Computed values

r²SCAN predicts that 3R-niobium diselenide (space group R3m, no. 160) has a calculated band gap of 0.00 eV. When NbSe2 (P63/mmc) is measured, the band gap is 0 eV (a metal, no gap).
optB88-vdW predicts that neutral H_i in Mo3 S7 Te1 W1 (space group P3m1, no. 156) (36-atom supercell, elemental reference states) (remark: doubtful: it includes the strain energy of another functional's geometry) has an energy of formation of 0.66 eV.
PBEsol gives a (10-10)-oriented Al4 Ir2 Ni1 Ru1 surface (space group R-3m, no. 166) (3.6 Å thick film) a mean distance to the closest neighbouring atom of 2.433 Å, a film thickness measured between the outermost atomic centers of 2.775 Å and a shortest interatomic distance of 2.327 Å.
PBE predicts that PbSnS2 (space group Pmc21) has an average volume per atom of 26.5 Å³ per atom.
MACE-MPA-0 (machine-learned potential) gives LaAlTa2O8 (space group Cm) a bulk modulus of 123 GPa.
r²SCAN gives an isolated sheet of O1-nickel dioxide (space group P-3m1, no. 164) (1L) (remark: doubtful) a direction-averaged hole mass m_h (harmonic mean) of 3.413 m_e.
r2SCAN+rVV10 gives the (001) surface of NiNbO4 (space group P2/c) (9.9 Å film) a magnetization M of 0.17 μ_B/atom.
LDA predicts that LiGaO2 (space group Pna21) (remark: doubtful: it includes the strain energy of another functional's geometry) has an E_form of -2.22 eV per atom.
PBE gives a (010)-oriented Cd1 In1 surface (space group Cmmm, no. 65) (18.9 Å thick film) a mean distance to the closest neighbouring atom of 3.220 Å, a film thickness measured between the outermost atomic centers of 16.73 Å and a shortest interatomic distance of 3.199 Å.
HSE06@PBE gives a (10-10)-oriented α-gallium nitride surface (8.4 Å thick film) a conduction band minimum below the vacuum level of 3.86 eV. Experiment gives the (10-10) surface of GaN (P63mc) an electron affinity of 4.06 eV ((10-10) face, scanning tunnelling spectroscopy in vacuum).
rev-vdW-DF2 gives an isolated sheet of Ge2 S1 Se1 (space group Pmc2_1, no. 26) (1L) a cleavage energy E_cl of 0.49 J/m^2.
PBEsol predicts that a (0001)-oriented Mo4 Ta1 surface (space group R-3m, no. 166) (9.1 Å thick film) has a γ_surf of 3.21 J/m^2.